According to DFT-LDA, trigonal CaMg<sub>2</sub>N<sub>2</sub> [P-3m1, no. 164] (-0.8% (0001) biaxial strain) has a cell volume per atom of 12.5 Å3/atom.
According to r2SCAN meta-GGA, tetragonal K<sub>2</sub>PdF<sub>4</sub> [P4/mmm, no. 123] has a cell volume per atom of 18.1 Å3/atom.
According to Stillinger-Weber (force field), zinc-blende CdSe [F-43m, no. 216] has a cell volume per atom of 27.7 Å3/atom. In experiments on CdSe (P63mc), the volume is 28.05 Å³/atom (diffraction).
At the PBE+D4 level, zinc-blende HgSe [F-43m] (at 2 GPa) shows a cell volume per atom of 28.7 Å3/atom. Measurements on HgSe (F-43m) at ambient pressure find a volume of 27.98 Å³/atom (diffraction).